First-principles data

GW (G0W0@r2SCAN) gives Li2HgSnSeTe3 [Cm, #8] (+2.4% uniaxial strain along [010], other dimensions held) a calculated minimum direct energy gap of 1.376 eV.

r2SCAN predicts that CsLiHfBr4Cl2 [C2] has an enthalpy of formation of -2.0 eV per atom.

PBEsol on HSE06 bands with spin–orbit coupling gives 3R-molybdenum ditelluride (at 6 GPa) (remark: doubtful) an electron mobility (directional average, 300 K) of 237.3 cm² V⁻¹ s⁻¹, a mobility of electrons within the basal plane at T = 300 K of 200.0 cm² V⁻¹ s⁻¹ and a c-axis electron mobility at 300 K of 312.0 cm² V⁻¹ s⁻¹.

PBEsol predicts that CuPtF6 [R-3] has a lowest Γ-point phonon frequency excluding acoustic modes (imaginary reported as negative) of 121.0 cm-1.

PBEsol+SOC predicts that HfTi3Zn2 [P-3m1, #164] (on the lattice of HfTi3Al2) has a net spin moment of 0.2 μ_B/atom.

LDA predicts that Ru2Si [Fm-3m, #225] (at 8 GPa) has a near-Fermi-level density of states (DOS, window half-width ≈ 0.2 eV) of 1.012 states/eV per atom and an average band velocity magnitude at EF of 5.315 10⁵ m/s.

optPBE-vdW predicts that CaNiZn4 [P-6m2, #187] has a near-Fermi-level density of states (DOS, window half-width ≈ 0.2 eV) of 0.512 states/eV per atom.

HSE06 gives InAl2P2Sb [I-4m2, #119] (at 2 GPa) a calculated minimum direct energy gap of 1.695 eV.

r2SCAN predicts that HfNbC2 [R-3m, #166] (+1% biaxial strain in the (11-20) plane) has a dimensionless electron–phonon coupling λel-ph of 0.686 and an electron mean free path (EMFP) at 300 K of 4.489 nm.

MACE-MPA-0 (machine-learned potential) gives Ba2Ca2SiGeSe8 [Pm, #6] (on the lattice of Ba2Ca2SiGeS8) a lowest Γ-point phonon frequency excluding acoustic modes (imaginary reported as negative) of -49.62 cm-1.

r2SCAN predicts that Au3In [Pm-3m, #221] has a volume of 18 Å^3/atom. In the lab, Au3In (Pmmn) shows a volume of 17.98 Å³/atom (diffraction).

r2SCAN gives Ti3ReNi2 [P4/mmm] a near-Fermi-level density of states (DOS, window half-width ≈ 0.2 eV) of 1.024 states/eV per atom.

HSE06 gives Cs3Rb2AuSb2 [R-3m, #166] a calculated Eg of 1.6 eV.

PBEsol predicts that Na2K3Br5 [C2/m, #12] has a bulk modulus B0 of 17 GPa.

r2SCAN gives TaNi [P4/nmm, #129] an enthalpy of formation of -0.2 eV per atom.

PBEsol predicts that TaPd2Ga [P4/mmm, #123] has an enthalpy of formation of -0.5 eV per atom.

LDA predicts that W2CrFe [Fm-3m, #225] has a near-Fermi-level density of states (DOS, window half-width ≈ 0.2 eV) of 0.856 states/eV per atom, a spin polarisation of the electronic states near the Fermi level of 36.84 % and a largest on-site spin moment of 1.385 Bohr magnetons.

r2SCAN+rVV10 gives CaCo3B [Pm-3m, #221] a net spin moment of 0.8 μ_B/atom.

LDA gives CaBi2ZrO6 [R3, #146] a direction-averaged optical dielectric constant of 5.504, a static refractive index n(0) averaged over directions of 2.346, a signed birefringence (nε − nω) of -0.081 and a lowest Γ-point phonon frequency excluding acoustic modes (imaginary reported as negative) of 86.58 cm-1.

SCAN gives LuSH [P-6m2, #187] an enthalpy of formation of -1.7 eV per atom.

HSE06 gives Sc2AlN3 [Immm] a volume of 10 Å^3/atom.

TPSS gives L12 PtPd3 a near-Fermi-level density of states (DOS, window half-width ≈ 0.4 eV) of 1.633 states/eV per atom.

HSE06 predicts that chalcopyrite silver indium sulfide [I-42d, #122] (+2% uniaxial strain along [100]) (remark: without LO-TO splitting) has a highest Γ-point phonon frequency of 330 cm-1.

WC predicts that barium aluminum tantalate [Fm-3m, #225] (+0.5% uniaxial strain along [001]) has a calculated minimum direct energy gap of 3.565 eV.